DFT results

With DFT-PBE, we obtain for ordered CdSe0.25Te0.75 (space group P3m1, #156) an a-axis length of 4.606 Å, a cell length c of 15.07 Å, a ρ of 5.465 g/cm³ and a nearest-neighbor distance averaged over all atoms of 2.796 Å.

With DFT-r2SCAN, we obtain for ordered Ge0.75Si0.25 (space group P3m1, #156) (-0.75% (0001) biaxial strain) an a-axis length of 3.926 Å, a cell length c of 13.02 Å, a ρ of 4.702 g/cm³, a nearest-neighbor distance averaged over all atoms of 2.404 Å, a d_min(Si–first shell) of 2.389 Å and a maximum distance from Si to its first-shell neighbors of 2.412 Å.

With DFT-PBEsol, we obtain for Ag4CuAl5 (space group P-6m2, #187) (-0.75% uniaxial deformation along [0001]) an a-axis length of 2.908 Å, a cell length c of 21.36 Å, a ρ of 6.688 g/cm³, a nearest-neighbor distance averaged over all atoms of 2.695 Å, a d_min(Cu–first shell) of 2.545 Å and a maximum distance from Cu to its first-shell neighbors of 2.545 Å.

Calculations on Fe2Co3Pt3 (space group P-4m2, #115) (-0.8% (001) biaxial strain) with DFT-PBE yield an a-axis length of 3.713 Å, a cell length c of 7.560 Å, a ρ of 13.93 g/cm³, a nearest-neighbor distance averaged over all atoms of 2.602 Å, a d_min(Fe–first shell) of 2.592 Å and a maximum distance from Fe to its first-shell neighbors of 2.707 Å.

With DFT-PBEsol, we obtain for K2Sn2Se5 (space group C2/c, #15) an a-axis length of 11.55 Å, a lattice parameter b of 8.204 Å, a cell length c of 11.88 Å, a ρ of 4.403 g/cm³, a nearest-neighbor distance averaged over all atoms of 2.724 Å and a conventional unit-cell parameter β of 107.8 °.

Calculations on HfWNbN3 (space group Imm2) (at 16 GPa) with DFT-PBEsol yield an a-axis length of 3.019 Å, a lattice parameter b of 4.322 Å, a cell length c of 9.362 Å, a ρ of 13.52 g/cm³, a nearest-neighbor distance averaged over all atoms of 2.131 Å and an average distance from the W site to its 6 nearest neighbors of 2.172 Å.

Calculations on TaNb5N6 (space group P3m1, #156) with DFT-r2SCAN yield an a-axis length of 3.169 Å, a cell length c of 18.08 Å, a ρ of 7.706 g/cm³ and a nearest-neighbor distance averaged over all atoms of 1.973 Å.

Calculations on Si2CGe (space group R3m, #160) (+0.5% uniaxial deformation along [0001]) with DFT-PBE yield an a-axis length of 3.447 Å, a cell length c of 18.04 Å, a ρ of 3.778 g/cm³, a nearest-neighbor distance averaged over all atoms of 2.050 Å, a d_min(Si–first shell) of 1.920 Å and a maximum distance from Si to its first-shell neighbors of 2.062 Å.

With DFT-PBE, we obtain for PrFe4Bi12 (space group Immm, #71) an a-axis length of 9.664 Å, a lattice parameter b of 9.666 Å and a cell length c of 9.688 Å.

With DFT-PBE, we obtain for 8H-silicon carbide (space group P63mc, #186) (+1.6% uniaxial deformation along [1-100]) an a-axis length of 3.130 Å, a cell length c of 20.22 Å, a ρ of 3.135 g/cm³, a nearest-neighbor distance averaged over all atoms of 1.899 Å, a d_min(C–first shell) of 1.899 Å and a maximum distance from C to its first-shell neighbors of 1.914 Å. Experimentally, unstrained SiC (4H, P63mc) has a density of 3.16 g/cm³. Experimentally, unstrained SiC (8H, P63mc) has a = 3.079, c = 20.147 Å.

With DFT (LDA), we obtain for Nb5N6 (space group P63/mcm) an a-axis length of 5.154 Å, a cell length c of 10.26 Å, a ρ of 7.715 g/cm³ and a nearest-neighbor distance averaged over all atoms of 2.129 Å. When it is measured, a = 5.193, c = 10.38 Å (diffraction).

With DFT-r2SCAN, we obtain for TaVNbCN2 (space group Amm2, #38) (-3% (010) biaxial strain) an a-axis length of 5.480 Å, a lattice parameter b of 9.228 Å, a cell length c of 4.963 Å, a ρ of 9.656 g/cm³, a nearest-neighbor distance averaged over all atoms of 2.047 Å and a d_min(Ta–first shell) of 2.112 Å.

Calculations on Co6TiSiGe5 (space group P6mm) (-0.75% uniaxial strain along [0001]) with DFT-PBEsol yield an a-axis length of 4.936 Å, a cell length c of 7.559 Å, a ρ of 8.253 g/cm³, a nearest-neighbor distance averaged over all atoms of 2.395 Å, a d_min(Si–first shell) of 2.502 Å and a maximum distance from Si to its first-shell neighbors of 2.539 Å.

Calculations on GeGa4Te7 (space group P-3m1, #164) (-2% uniaxial deformation along [1-100]) with rev-vdW-DF2 yield an a-axis length of 4.059 Å, a cell length c of 22.31 Å, a ρ of 6.436 g/cm³, a nearest-neighbor distance averaged over all atoms of 2.793 Å, a d_min(Ga–first shell) of 2.727 Å and a maximum distance from Ga to its first-shell neighbors of 3.142 Å.

With PBE+D3(BJ), we obtain for As2Te3 (space group C2/m) (+1.6% uniaxial strain along [100]) an a-axis length of 14.30 Å, a lattice parameter b of 4.028 Å, a cell length c of 9.688 Å, a ρ of 6.373 g/cm³, a nearest-neighbor distance averaged over all atoms of 2.746 Å and a d_min(Te–first shell) of 2.680 Å. In experiments on As2Te3 (C2/m), a = 14.4 Å (300 K, on the paper's own axes). In experiments on unstrained As2Te3 (monoclinic, C2/m), the density is 6 g/cm³ (single crystal, 293 K).

Calculations on Sn3SSe2 (space group P-3m1, #164) (at p = 4.5 GPa) with DFT-PBEsol yield an a-axis length of 4.066 Å, a cell length c of 9.908 Å, a ρ of 6.392 g/cm³, a nearest-neighbor distance averaged over all atoms of 2.856 Å, a d_min(Se–first shell) of 2.897 Å and a maximum distance from Se to its first-shell neighbors of 2.901 Å.